Measurements on unstrained Fe0.5Ni0.5 (alloy, Fm-3m) find a saturation moment per atom of 1.56 μB (single crystal, 300 K, disordered, volume magnetization). We ran WC on L10 FeNi in P4/mmm (+3% uniaxial strain along [100], other dimensions held) and found that its net magnetic moment is 1.65 μB/atom.
We ran DFT-PBEsol on Ti2PdCoZn2In2 in P-4m2 and found that its formation energy is -0.27 eV/atom.
We ran SevenNet-l3i5 (machine-learned potential) on O12SbY6 in R-3 and found that its elastic constant C44 is 61.94 GPa, its Poisson's ratio (Hill average) is 0.310, its longitudinal speed of sound in a polycrystal is 6.523 km/s, its transverse speed of sound in a polycrystal is 3.422 km/s and its elastic Debye temperature is 472.3 K.
We ran DFT-r2SCAN on Hf2N2Te in Immm and found that its hole mass (harmonic mean over directions) is 0.668 m_e.
When ordered Ba0.5Ca0.5As in P-6m2 (-1% uniaxial strain along [1-100]) is calculated with DFT-r2SCAN (remark: without LO-TO splitting), the highest zone-center phonon frequency is 229 cm-1.
When magnesium metaborate in Cccm is calculated with DFT-PBEsol, the elastic Debye temperature is 731.4 K.
When ordered In0.25Ga0.5Al0.25 in P4/mmm is calculated with DFT-HSE06 (remark: doubtful: it relaxed to a cell whose proportions differ from the given one's by over 8%), the lowest optical phonon at the zone centre (negative if imaginary) is 18.92 cm⁻¹.
We ran r2SCAN+rVV10 on CrAu5 in P4/mmm (remark: not the ground state) and found that its net magnetic moment is 0.67 μB/atom.
When Cd3S2Te in P63mc is calculated with DFT-HSE06, the theoretical band gap is 0.75 eV.
When Na2MnSnSTe3 in Cm is calculated with optB88-vdW, the net magnetic moment is 0.52 μB/atom.
When CuNiPtZr in Pmmm is calculated with SevenNet-0 (machine-learned potential), the lowest optical phonon at the zone centre (negative if imaginary) is 77.27 cm⁻¹.
We ran DFT-PBEsol on ordered In0.25Ga0.75N in P3m1 and found that its volume is 12.4 Å³/atom.
We ran DFT-PBEsol on Rb3RhH6 in Fm-3m (-2.4% uniaxial strain along [110]) and found that its lowest optical phonon at the zone centre (negative if imaginary) is 74.97 cm⁻¹, its mean electronic relative permittivity is 3.574 and its long-wavelength refractive index (mean over directions) is 1.891.
When NiGe3Se2Te2 in Cm (on the lattice of SnGe3Se2Te2) is calculated with DFT-PBEsol (remark: without LO-TO splitting), the highest zone-center phonon frequency is 214 cm-1.
We ran rVV10 on ZrSSe in P21/m (-1.5% biaxial strain in the (100) plane) and found that its lowest optical phonon at the zone centre (negative if imaginary) is 65.74 cm⁻¹.
When HgO in P3221 (+3% biaxial strain in the (11-20) plane) is calculated with BLYP+D3 (remark: without LO-TO splitting), the highest zone-center phonon frequency is 506 cm-1.
When CoGaMn2 in F-43m (+2.4% biaxial strain in the (001) plane) is calculated with DFT-r2SCAN, the lowest optical phonon at the zone centre (negative if imaginary) is 166.8 cm⁻¹.
Experiment gives BaSb2O6 (P-31m) a volume of 15.59 Å³/atom (294 K, diffraction). We ran DFT-PBEsol on barium antimonate in P4/mmm and found that its volume is 14.2 Å³/atom.
When ClCs3O4S in P-43m is calculated with DFT-PBEsol, the volume is 27.4 Å³/atom.
We ran r2SCAN+SOC on CGe2Si4Sn in Cm and found that its volume is 19.2 Å³/atom.
In experiments on Fe0.6Ni0.4 (alloy, Fm-3m), the ordered moment is 2.44 μB (polycrystal, for Fe, 298 K, disordered, neutron scattering). When Fe3Ni2 in C2/m is calculated with AM05, the density of states within about 0.2 eV of the Fermi level is 1.133 states/eV per atom, the spin polarisation near the Fermi level is -46.07 % and the largest spin moment on one atom is 2.502 μB.
We ran DFT-r2SCAN on ordered Cs0.2Rb0.8I in Immm and found that its mean electron effective mass is 0.35 m_e.
When AgCCo3 in Pm-3m is calculated with r2SCAN+SOC, the net magnetic moment is 0.93 μB/atom.
We ran PET-OMat-S (machine-learned potential) on As4GeSiZn2 in I-42m and found that its lowest optical phonon at the zone centre (negative if imaginary) is 80.30 cm⁻¹, its mean lattice thermal conductivity at 300 K is 16.14 W/(m K), its lattice thermal conductivity across the c axis at 300 K is 17.13 W/(m K), its lattice thermal conductivity along the c axis at 300 K is 14.14 W/(m K) and its mean lattice thermal conductivity at 300 K with a single isotope of each element is 16.71 W/(m K).
We ran SevenNet-0 (machine-learned potential) on B3InN4 in P-43m and found that its bulk modulus is 321 GPa.
As measured, unstrained TiGe2 (Fddd) has a volume of 15.97 Å³/atom (diffraction). When C54 titanium digermanide in Fddd (-0.5% biaxial strain in the (001) plane) is calculated with r2SCAN+SOC, the volume is 15.7 Å³/atom.
When Rb2KCu3Cl6 in C2/m is calculated with DFT-PBEsol, the volume is 38.1 Å³/atom.
We ran HISS+SOC on SrAgNiZn in R3m and found that its density of states within about 0.2 eV of the Fermi level is 0.372 states/eV per atom and its mean Fermi velocity is 7.214 10⁵ m/s.
When Rh3CoGa2 in P-3m1 is calculated with DFT-r2SCAN, the volume is 13.3 Å³/atom.
When AgAlZr in P-6m2 (-0.75% uniaxial strain along [0001]) is calculated with SOGGA, the lowest optical phonon at the zone centre (negative if imaginary) is 109.9 cm⁻¹.
When CaCd2LaSi2 in Imm2 is calculated with DFT-PBEsol, the theoretical band gap is 0.00 eV.
When Ag5Sn in P-62m is calculated with PET-OMat-S (machine-learned potential) (remark: without LO-TO splitting), the highest zone-center phonon frequency is 146 cm-1.